Simulation summary

LDA run on delafossite InAgO2 (R-3m, rhombohedral), -3% biaxial strain in the (11-20) plane finished: computed energy gap = 0.4 eV [lab value: unstrained InAgO2 (R-3m): band gap = 2.0 eV]
HSE06+D3 run on CClN (Imm2, orthorhombic) finished: computed energy gap = 7.1 eV
HSE06 run on Cd6S5Te (R3), +1% uniaxial strain along [1-100], other dimensions held finished: computed energy gap = 1.9 eV
HSE06 run on titanite-type CaGe2O5 (C2/c), at 8 GPa finished: computed energy gap = 5.1 eV
PBEsol run on Zr2CrRh (Cmmm) finished: computed energy gap = 0.0 eV
HSE06 run on lanthanum platinum gallium silicide (LaPtGaSi) (Cmcm, orthorhombic) finished: computed energy gap = 0.0 eV
PBEsol+DMFT run on CrFeIr2 (Pmmm) finished: computed energy gap = 0.0 eV
HSE06 run on A15 IrNb3 finished: computed energy gap = 0.0 eV [lab value: band gap = 0 eV (a metal, no gap)]
r2SCAN run on Pb3S2Br2 (C2/m, monoclinic) finished: computed energy gap = 1.7 eV
rev-vdW-DF2 run on Pt2HfS2Se4 (P3m1, trigonal), -0.8% biaxial strain in the (0001) plane (remark: doubtful: the gap is so narrow that the bands may be crossed or inverted) finished: computed energy gap = 0.1 eV
r2SCAN run on WRu4NiAl2 (R-3m), -2.4% biaxial strain in the (10-10) plane finished: computed energy gap = 0.0 eV
HSE06 run on SnGaInPt3La3 (Pm, monoclinic), -1.5% biaxial strain in the (100) plane finished: computed energy gap = 0.0 eV
HSE06 run on HfTi2Si3 (P-1) finished: computed energy gap = 0.0 eV
HSE06 run on Al3In3Sb2As4 (P3m1, trigonal) finished: computed energy gap = 0.8 eV
PBEsol run on SrB2PtO6 (R-3), -2.4% biaxial strain in the (0001) plane finished: computed energy gap = 2.4 eV
PBEsol run on HfMnRhIr (P-42m), on the lattice of HfMnRhFe finished: computed energy gap = 0.0 eV
HSE06+D3 run on GeI3 (R-3), at 2 GPa finished: computed energy gap = 2.5 eV
LDA+U run on cadmium zirconium oxide (CdZrO3) (R-3, rhombohedral) finished: computed energy gap = 3.1 eV
HSE03 run on α-B (R-3m), +1.6% uniaxial strain along [11-20], other dimensions held finished: computed energy gap = 2.0 eV [lab value: unstrained B (phase not stated): band gap = 1.55 eV (298 K)]
PBEsol run on Nb8Co4SnSb3 (Cm) finished: computed energy gap = 0.0 eV
HSE06 run on gallium indium aluminum nitride (GaIn3AlN5) (R3m, rhombohedral), -2.25% uniaxial strain along [11-20], other dimensions held finished: computed energy gap = 1.1 eV
OFR2 run on titanium cobalt platinum silicide (Ti3CoPt2Si3) (P3m1, trigonal), -1% biaxial strain in the (0001) plane finished: computed energy gap = 0.0 eV
M06-HF run on C6H4ClNO (P2_1, monoclinic) finished: computed energy gap = 9.0 eV
BEEF-vdW run on intermetallic Ti2PdRh5 (I4/mmm, tetragonal) finished: computed energy gap = 0.0 eV